| crystal | symmetry | system | experiment | theory | remark | result |
|---|---|---|---|---|---|---|
| CdScS₂ | R3̄m | - | - | SCAN | - | V/N 20.2 A^3/atom |
| WZr2S3Se3 | P3m1 | - | - | TASK | - | N(E) within ~0.2 eV of E_F 0.186 states/eV per atom |
| NaBe4As3 | P4/mmm | - | - | evGW@r2SCAN | - | calculated bandgap 0.98 eV |
| Nb2As | I4/mmm | - | - | r2SCAN | - | N(E) within ~0.2 eV of E_F 0.659 states/eV per atom |
| Ti2Cr | Cmcm | at 2 GPa | - | r2SCAN | - | lowest q = 0 optical phonon frequency ν_opt (minus sign if imaginary) 118.5 cm-1 |
| Hg₄Ag₃ | I4/mmm | - | Hg4Ag3 (phase not stated): formation enthalpy -0.7 kcal/mol, or -0.0043 eV/atom | vdW-DF3-opt2 | doubtful: it includes the strain energy of another functional's geometry | formation energy from the elements 0.06 eV atom⁻¹ |
| NbWSSe3 | P3m1 | +0.8% biaxial strain in the (0001) plane | - | r2SCAN+rVV10 | - | N(E) within ~0.2 eV of E_F 0.510 states/eV per atom |
| zinc aluminum selenide (ZnAl₂Se₄) | P4̄2m | under uniaxial strain of +1.5% in the [110] direction | - | EV93 | - | mean clamped-ion dielectric constant 5.732; direction-averaged n(0) 2.394 |
| Ca₂PdO₄ | Cmmm | - | - | PBEsol | - | Debye temperature derived from elastic moduli 496.6 K |
| Ti₂NbAlC₂ | P6₃mc | - | - | rev-vdW-DF2 | - | N(E) within ~0.4 eV of E_F 0.349 states/eV per atom |
| Be2Zn2Te3S | Pm | - | - | r2SCAN+SOC | - | formation energy from the elements -0.58 eV atom⁻¹ |
| CaIn₂PbBr₆ | R3 | - | - | r2SCAN | - | static relative permittivity 17.8 |
| C54-titanium disilicide | - | under uniaxial strain of +1.2% in the [001] direction | unstrained TiSi2 (Fddd): band gap 0 eV (a metal, no gap) | HSE06 | - | calculated bandgap 0.00 eV |
| LaMn2Ga2 | I4/mmm | - | - | LDA | not the ground state | V/N 17.5 A^3/atom |
| Ba3Mg2Cu2P4 | P-3m1 | - | - | PBEsol | - | lattice parameter along the a axis 4.228 Å; lattice parameter c 16.55 Å; mass per unit volume 4.611 g/cc; average nearest-neighbour interatomic distance 2.705 Å |
| Ga7P3As3Sb | R3m | +1.2% uniaxial strain along [0001] | - | r2SCANh | - | V/N 22.5 A^3/atom |
| Au₅BiF₈ | C2/m | - | - | PBEsol | doubtful | mean clamped-ion dielectric constant 8.610; direction-averaged n(0) 2.934 |
| CaMgPd₂Si₂ | P3̄m1 | with the lattice vectors of CaMgPd₂Ga₂ | - | HISS | - | calculated bandgap 0.00 eV |
| Pb₄CdSTe₄ | R3̄m | under 8 GPa | - | HSE06 | - | calculated minimum direct band gap 0.793 eV |
| W₃VCN | Imm2 | +3% (010) biaxial strain | - | PBEsol | without LO-TO splitting | highest optical phonon frequency at Γ 691 cm-1 |
| MgAg₅ | P6̄2m | - | - | HSEsol | - | calculated bandgap 0.00 eV |
| NiZnAl₄ | I4₁/amd | - | - | HISS | - | calculated bandgap 0.00 eV |
| Mg2Cd3Se5 | I-4m2 | -0.5% biaxial strain in the (001) plane | - | PET-OMat-S+D3(BJ) (machine-learned potential) | - | V/N 27.4 A^3/atom |
| Y2In2BN5 | R-3m | - | - | PET-OMAD-S (machine-learned potential) | doubtful: the cell is unstable against strain in DFT | elastic constant C11 103.9 GPa; elastic constant C12 325.7 GPa; elastic constant C13 120.8 GPa; elastic constant C33 273.4 GPa; elastic constant C44 65.50 GPa |
| LaMgNi₂Ga₂ | P3̄m1 | under 6 GPa | - | PET-OMat-S (machine-learned potential) | without LO-TO splitting | highest optical phonon frequency at Γ 318 cm-1 |
| Ti6IrSb | Pm-3 | - | - | r2SCAN | - | N(E) within ~0.4 eV of E_F 1.129 states/eV per atom; frequency of the highest optical mode at Γ in the computed cell 325.8 cm-1; E_mix (ref. Ti₃Ir and Ti₃Sb, both Pm3̄n) 0.905 meV per atom |
| cubic caesium cadmium chloride | - | +1.5% (001) biaxial strain | - | PBEsol+D3 | - | strain energy 2.396 meV per atom; mean in-plane stress σ_∥ (positive = tensile) 1.068 GPa |
| Sc₄S | R3̄m | under 1 GPa | - | LDA | - | N(E) within ~0.2 eV of E_F 1.297 states/eV per atom |
| MgIr₂Sn₂ | P3̄m1 | - | - | PBEsol | - | N(E) within ~0.2 eV of E_F 0.403 states/eV per atom; G_VRH 58.41 GPa; VRH-averaged elastic modulus E 153.8 GPa; elastic constant C11 199.4 GPa; elastic constant C12 99.30 GPa; elastic constant C13 94.66 GPa |
| K₃Au₂Br | P4/mmm | - | - | PBEsol+D3(BJ) | doubtful: it includes the strain energy of another functional's geometry | formation energy from the elements -0.69 eV atom⁻¹ |
| BaPAs | P2₁/m | - | - | LDA | - | calculated bandgap 0.00 eV |
| TaPt2SSe5 | P3m1 | - | - | r2SCAN+D3(BJ) | - | lowest q = 0 optical phonon frequency ν_opt (minus sign if imaginary) 20.00 cm-1 |